First-principles data

Compound  Symmetry  Theory  Result  measured
tetragonal Bi₅Sr₈I  #82  r²SCAN+rVV10  computed direct band gap 1.13 eV  -
Pb3SiO8  P3221  HSE06 hybrid DFT  computed direct band gap 0.19 eV  -
triclinic Bi₂Ca₂O₅  #2  HSE06 hybrid DFT  computed direct band gap 3.85 eV; bandgap calculated with spin–orbit coupling (SOC) 3.68 eV  -
CuO  P42/mmc  r2SCAN meta-GGA  computed direct band gap 0.83 eV  -
monoclinic ZrSe₂S  #11  HSE06 hybrid DFT  computed direct band gap 1.39 eV  -
orthorhombic Ge₂ON₂  #36  HSE06 hybrid DFT  computed direct band gap 4.56 eV; bandgap calculated with spin–orbit coupling (SOC) 4.43 eV  -
Ga2SbP  I-42d  HSE06+D3  computed direct band gap 1.75 eV; bandgap calculated with spin–orbit coupling (SOC) 1.48 eV; crystallographic density Dx 5.21 g/cc; energy above the convex hull of competing phases 33 meV atom⁻¹  -
rhombohedral In₂Hg₃S₆  #146  r2SCAN meta-GGA  computed direct band gap 0.95 eV  -
monoclinic TiNa₂F₅  #14  r2SCAN meta-GGA  computed direct band gap 1.04 eV  -
monoclinic V₄Ni₂O₉  #9  HSE06 hybrid DFT  computed direct band gap 1.18 eV  -
cubic Zn₃MgS₄  #215  r²SCAN+rVV10  computed direct band gap 2.94 eV  Zn0.75Mg0.25S (alloy, P63mc): band gap 3.95 eV (film, 300 K, optical transmission)
CdZn4Se5  I-4m2  HSE06 hybrid DFT  computed direct band gap 2.11 eV  Cd0.2Zn0.8Se (alloy, zincblende, F-43m): band gap 2.37 eV (film, 300 K, spectroscopic ellipsometry)
tetragonal NbON  #109  HSE06 hybrid DFT  computed direct band gap 2.49 eV  NbON (P21/c): band gap 2.1 eV (film)
BeAl2O4  Pnma  HSE06 hybrid DFT  computed direct band gap 8.38 eV; crystallographic density Dx 3.72 g/cc; energy above the convex hull of competing phases -17 meV atom⁻¹  band gap 9.0 eV (single crystal, 300 K, estimate from VUV reflection and luminescence excitation spectra), density 3.76 g/cm³ (chrysoberyl, 298 K)
tetragonal MgAg₂GeTe₄  #121  r²SCAN+rVV10  computed direct band gap 0.35 eV  -
triclinic SbTeS₂  #1  HSE06 hybrid DFT  computed direct band gap 1.44 eV; bandgap calculated with spin–orbit coupling (SOC) 1.04 eV  -